Simulation summary

ordered Ga0.2Al0.8P0.8As0.2 [R3m], at 8 GPa
functional: r²SCAN+D4
volume: 19 Å³/atom

ZrNbO4 [P-4m2], +1.5% biaxial strain in the (001) plane
functional: DFT-PBEsol
volume: 11 Å³/atom

niobium(IV) sulfide [P-3m1]
functional: DFT (LDA)
volume: 18 Å³/atom

cubic PbVO3 [Pm-3m]
functional: DFT-PBE
volume: 12 Å³/atom
expt.: PbVO3 (P4mm): volume = 13.53 Å³/atom (300 K, diffraction)

TaW2MoS8 [P-6m2], +0.5% biaxial strain in the (0001) plane
functional: GFN1-xTB (tight binding)
volume: 17 Å³/atom

Sn2Al [I4/mmm], -1.5% uniaxial strain along [110]
functional: SevenNet-l3i5 (machine-learned potential)
volume: 24 Å³/atom

Cu2Cd5 [P63/mmc], +1.5% uniaxial strain along [0001]
functional: SevenNet-l3i5 (machine-learned potential)
volume: 19 Å³/atom

BaHfH6 [R-3m], at 3 GPa
functional: PET-OMAD-S (machine-learned potential)
volume: 9 Å³/atom